First-principles data

LAK run on CuAl2-type diiron boride, at 8 GPa finished: D(E) averaged from about 0.2 eV below to about 0.2 eV above EF = 0.425 states/eV per atom, spin polarisation near the Fermi level = -52.03 %, highest spin moment of any atom = 2.518 μ_B [experiment: Fe2B (tetragonal CuAl2-type, I4/mcm) at ambient pressure: ordered moment = 1.9 μB (for Fe)]
MS-PBEl run on CuZr2Y (P4mm) finished: V/N = 22.3 Å3/atom
GGA-PBEsol run on Al3In3NP5 (P3m1) finished: elastic stiffness constant C44 = 33.78 GPa, VRH Poisson's ratio = 0.298, HV (empirical estimate) = 5.791 GPa, longitudinal sound velocity vl (polycrystalline) = 5.856 km/s, polycrystalline shear wave velocity = 3.139 km/s, Debye temperature derived from elastic moduli = 377.5 K
HISS run on Cu2LaSi (R-3m) finished: elastic stiffness constant C13 = 51.62 GPa, elastic stiffness constant C33 = 129.4 GPa, elastic stiffness constant C44 = 27.97 GPa, VRH Poisson's ratio = 0.292, longitudinal sound velocity vl (polycrystalline) = 4.764 km/s, polycrystalline shear wave velocity = 2.581 km/s
r2SCAN+SOC run on V2TaC2 (R-3m) finished: calculated bandgap = 0.00 eV
PET-OMat-S (machine-learned potential) run on Ti2RhAl3 (P3m1) finished: elastic stiffness constant C44 = 18.74 GPa, VRH Poisson's ratio = 0.423, longitudinal sound velocity vl (polycrystalline) = 5.295 km/s, polycrystalline shear wave velocity = 1.929 km/s, Debye temperature derived from elastic moduli = 258.2 K
DD-r2SCANH run on iodyl fluoride (Cc), +2% biaxial strain in the (010) plane finished: calculated minimum direct band gap = 4.542 eV
mBEEF run on HgMgRb2F6 (Fm-3m) finished: E_f = -2.84 eV atom⁻¹
GGA-PBEsol run on ZnCdCa2Te4 (I-4) finished: Debye temperature derived from elastic moduli = 108.2 K
SevenNet-l3i5 (machine-learned potential) run on Sc2Hf2O7 (C2/m) finished: V/N = 14.8 Å3/atom
PET-OMAD-S (machine-learned potential) run on SnCdNaRbS4 (I-4) finished: G_Hill = 11.12 GPa, aggregate Young's modulus Y (VRH) = 29.37 GPa, elastic stiffness constant C11 = 61.23 GPa, elastic stiffness constant C12 = 28.08 GPa, elastic stiffness constant C13 = 17.64 GPa, elastic stiffness constant C33 = 25.68 GPa
r²SCAN run on SnWO4 (Pnna), +0.5% biaxial strain in the (001) plane (remark: without LO-TO splitting) finished: highest Γ-point phonon frequency = 973 1/cm [experiment: unstrained SnWO4 (Pnna): highest zone-centre phonon = 778 cm⁻¹ (powder, micro-Raman spectroscopy)]